Simulation summary

According to MACE-MPA-0 (machine-learned potential), HfZrNb2O8 (space group Pm, monoclinic) has a ΔHf of -3.03 eV/atom.
According to LDA, Ti2W3Cu (space group C2, monoclinic) (at 3 GPa) has an electronic density of states near the Fermi level (within about 0.2 eV) of 1.013 states/eV per atom.
According to LDA, TaW2MoS8 (space group P-6m2, hexagonal) (remark: doubtful: it includes the strain energy of another functional's geometry) has a ΔHf of -1.08 eV/atom.
At the PET-OMat-S (machine-learned potential) level, RuCo4Si10 (space group C2/m) (+0.75% uniaxial strain along [010]) shows a mean atomic volume of 13.2 Å^3/atom.
According to PBE, a free-standing 2D crystal of molybdenum disulfide (+3% uniaxial strain along a shortest lattice vector, other dimensions held) has a CBM depth below vacuum of 4.53 eV.
At the PBE level, TaMoC2 (space group P4/mmm, tetragonal) shows an elastic modulus C33 of 672.6 GPa and an elastic modulus C44 of 154.9 GPa.
At the HSE06@PBE level, ordered Sn0.25Si0.75 (space group P-4m2, tetragonal) shows a calculated band gap of 0.74 eV.
At the PBE level, MgSb2 (space group I4/mmm) shows a calculated band gap of 0.00 eV.
According to LDA, CrFePtPd (space group Pmm2, orthorhombic) has an electronic density of states near the Fermi level (within about 0.4 eV) of 1.009 states/eV per atom and a largest single-site spin moment (m_max) of 2.747 Bohr magnetons.
According to PBE, a free-standing 2D crystal of ordered MoSe1.75S0.25 has an electron effective mass m* of 0.65 m₀.
According to LAK, CoFe (space group Cmme, orthorhombic) has a net spin moment of 2.35 μB/atom. Measurements on CoFe (Pm-3m) find a saturation moment per atom of 2.4 μB (nearly complete atomic order).
At the PBEsol level, ordered AlP0.75As0.25 (space group I-42m, tetragonal) shows a S-wave velocity of the polycrystalline material of 4.028 km/s and a Debye temperature from elastic constants of 483.6 K.
At the TPSS level, a free-standing 2D crystal of GeCrTe3 (+2.4% biaxial strain in its plane) shows a CBM depth below vacuum of 4.58 eV.
According to GLLB-SC, SiGe (space group I-4m2) (-2.4% biaxial strain in the (001) plane) has a hole eff. mass (directional harmonic avg.) of 0.164 m₀.
At the r²SCAN level, ordered Zn0.5Cd0.5Se (space group P3m1, trigonal) shows a calculated minimum direct energy gap of 1.216 eV. When Zn0.5Cd0.5Se (alloy, F-43m) is measured, the band gap is 2.1 eV (experimental value quoted from Adachi's 2009 compilation).
According to revPBE, PbSnAsBi (space group R3m) has a ΔHf of 0.13 eV/atom.
According to PBE, MnTe (space group P63/mmc) (at 1 GPa) has a calculated band gap of 0.00 eV. When MnTe (P63/mmc) is measured, the band gap is 1.3 eV (roughly, an indirect gap, at liquid-helium temperature, on a bulk sample).
At the PBEsol level, a sheet of As3In2GaSe6Te3 (remark: doubtful) shows an ionization potential of 4.80 eV.
According to PBE, In2GaSb3 (space group I-4m2) has a lattice parameter a of 4.596 Å, a c lattice constant of 19.49 Å, a mass density of 5.362 g/cm3, a nearest-neighbor distance averaged over all atoms of 2.794 Å, a minimum first-shell distance around In of 2.852 Å and a largest In–ligand distance in the first coordination shell of 2.857 Å.
At the PET-OMat-S+D3(BJ) (machine-learned potential) level, InGa5As3Sb3 (space group P3m1) shows a bulk elastic modulus of 55 GPa.
At the r²SCAN level, SnC7 (space group P-43m, cubic) shows a mean atomic volume of 8.1 Å^3/atom.
According to PBE, a free-standing 2D crystal of indium monosulfide (remark: without LO-TO splitting) has a highest phonon wavenumber at q = 0 (without LO–TO splitting) of 279 1/cm.
At the PBEsol level, a free-standing 2D crystal of tungsten sulfoselenide (+2.25% uniaxial strain along a shortest lattice vector) shows a calculated minimum direct energy gap of 1.533 eV.
According to PBE, Mn2ZrTiO6 (space group R3, rhombohedral) has an electron effective mass m* of 2.25 m₀.
At the PET-OMat-S (machine-learned potential) level, ordered Hg0.25Zn0.75S (space group P3m1, trigonal) (+3.38% shear strain between [1-100] and [11-20]) shows a strain energy per atom of 1.942 meV per atom and a shear stress σs of 0.855 GPa.
At the r²SCAN level, Pb4C3Ge (space group Amm2, orthorhombic) (+2% uniaxial strain along [001]) shows an electronic density of states near the Fermi level (within about 0.2 eV) of 0.170 states/eV per atom.
At the PBE+D3(BJ) level, WVS4 (space group P-6m2, hexagonal) (-1% uniaxial strain along [1-100]) shows an electronic density of states near the Fermi level (within about 0.2 eV) of 0.312 states/eV per atom, a spin polarisation in the vicinity of the Fermi level of -33.98 %, a largest single-site spin moment (m_max) of 0.676 Bohr magnetons, a strain energy per atom of 1.187 meV per atom and a uniaxial stress (tension positive) of -2.118 GPa.
According to PBE, In2O3 (space group C2/m) has a calculated minimum direct energy gap of 0.760 eV. Measurements on In2O3 (cubic, Ia-3) find a band gap of 2.8 eV.
At the PBE level, B4N3As (space group Cm, monoclinic) shows a ΔHf of -0.31 eV/atom.
At the PBEsol level, lithium hydroxide (space group R3m, rhombohedral) shows a mean atomic volume of 7.5 Å^3/atom. In the lab, LiOH (P4/nmm) shows a volume of 9.08 Å³/atom (diffraction).
According to PBE, a free-standing 2D crystal of titanium(III) oxychloride has an electronic density of states near the Fermi level (within about 0.2 eV) of 0.554 states/eV per atom.
According to PET-OMat-S (machine-learned potential), Ti6GaAlC2 (space group P4/mmm, tetragonal) has a G_VRH of 91.88 GPa, an E_Hill of 228.8 GPa, an elastic modulus C11 of 297.8 GPa, an elastic modulus C12 of 76.65 GPa, an elastic modulus C13 of 74.79 GPa and an elastic modulus C33 of 298.8 GPa.